YCoC₂ (space group Cc, no. 9) by r²SCAN → log moment slope with log volume 4.80, hydrostatic bulk modulus 180 GPa
Ni₃VSe₄ (space group P-43m, no. 215) by r²SCAN → log moment slope with log volume 0.78, hydrostatic bulk modulus 43.4 GPa
FeB (space group Cmcm, no. 63) by r²SCAN → log moment slope with log volume 1.17, hydrostatic bulk modulus 258 GPa; vs lab value: FeB (Pnma): bulk modulus = 248 GPa (powder, X-ray diffraction in a diamond anvil cell to 24 GPa)
Ti₄VS₈ (space group R-3m, no. 166) by r²SCAN → log moment slope with log volume 1.25, hydrostatic bulk modulus 59.2 GPa
Mn₄Rh₅Zn (space group P4/mmm, no. 123) by r²SCAN → log moment slope with log volume 0.41, hydrostatic bulk modulus 183 GPa
MnGaSn (space group I4/mmm, no. 139) by r²SCAN → log moment slope with log volume 0.66, hydrostatic bulk modulus 66.2 GPa
Cu₂CoGa (space group P4/mmm, no. 123) by r²SCAN → log moment slope with log volume 0.64, hydrostatic bulk modulus 157 GPa
Sc₄FeRh₅ (space group P4/mmm, no. 123) by r²SCAN → log moment slope with log volume 0.53, hydrostatic bulk modulus 157 GPa
EuNi₅P₃ (space group Cmcm, no. 63) by r²SCAN → log moment slope with log volume 0.01, hydrostatic bulk modulus 163 GPa
ZnCrN₂ (space group I-42d, no. 122) by r²SCAN → log moment slope with log volume 0.46, hydrostatic bulk modulus 185 GPa
Ba₂Ni (space group C2/m, no. 12) by r²SCAN+rVV10 → log moment slope with log volume -0.08, hydrostatic bulk modulus 10.8 GPa
Hf₂VB₂ (space group P4/mbm, no. 127) by r²SCAN → log moment slope with log volume 0.96, hydrostatic bulk modulus 186 GPa
Ba3Ga2Al4 (space group P-6m2) by r²SCAN → log moment slope with log volume -1.89, hydrostatic bulk modulus 37.9 GPa
TaCrGaC (space group P6₃mc, no. 186) by r²SCAN → log moment slope with log volume 1.19, hydrostatic bulk modulus 169 GPa
NbWSe₄ (space group P-6m2, no. 187) by r²SCAN+rVV10 → log moment slope with log volume 0.85, hydrostatic bulk modulus 38.8 GPa
Ti2PdZn (space group I4/mmm) by r²SCAN → log moment slope with log volume 0.94, hydrostatic bulk modulus 133 GPa